{"formula": "trigonal TiW3CN3", "sg": "P3m1", "xc": "PET-OMat-S (machine-learned potential)", "atomic volume [Å^3/atom]": 10.3}
{"formula": "trigonal Zr2NbN3", "sg": "P-3m1", "xc": "PET-OMAD-S (machine-learned potential)", "atomic volume [Å^3/atom]": 11.3}
{"formula": "cubic Ba2BiTaO6", "sg": "Fm-3m", "xc": "DFT (PBEsol)", "atomic volume [Å^3/atom]": 15.8}
{"formula": "monoclinic ReMoO6", "sg": "P2/m", "xc": "DFT (r2SCAN)", "atomic volume [Å^3/atom]": 14.7}
{"formula": "NbSi4C5", "sg": "P3m1", "xc": "PET-OMAD-S (machine-learned potential)", "atomic volume [Å^3/atom]": 11.1}
{"formula": "rhombohedral ordered Si0.5Ge0.5", "sg": "R-3m", "case": "-1% biaxial strain in the (0001) plane", "xc": "Tersoff (force field)", "atomic volume [Å^3/atom]": 21.0}
{"formula": "cubic FeCoPt2", "sg": "Fm-3m", "xc": "MACE-MPA-0 (machine-learned potential)", "remark": "not the ground state", "atomic volume [Å^3/atom]": 14.1}
{"formula": "WMoSe3Te", "sg": "P3m1", "case": "+1.6% biaxial strain in the (0001) plane", "xc": "rev-vdW-DF2", "atomic volume [Å^3/atom]": 22.2}
{"formula": "orthorhombic TiPO4 (titanium(III) phosphate)", "sg": "Cmcm", "case": "-1% biaxial strain in the (010) plane", "observed": "unstrained TiPO4 (Cmcm): volume 11.09 Å³/atom (diffraction)", "xc": "DFT (PBEsol)", "atomic volume [Å^3/atom]": 10.6}
{"formula": "TaSiCSn", "sg": "Cm", "case": "at 0.5 GPa", "xc": "DFT (PBEsol)", "atomic volume [Å^3/atom]": 16.5}
{"formula": "tetragonal CsLaMoO5", "sg": "P4/nmm", "case": "at 6 GPa", "xc": "PET-MAD-S 1.6 (machine-learned potential)", "atomic volume [Å^3/atom]": 16.6}
{"formula": "InAlAsP", "sg": "Pmm2", "case": "-3% biaxial strain in the (001) plane", "xc": "DFT (PBEsol)", "atomic volume [Å^3/atom]": 23.3}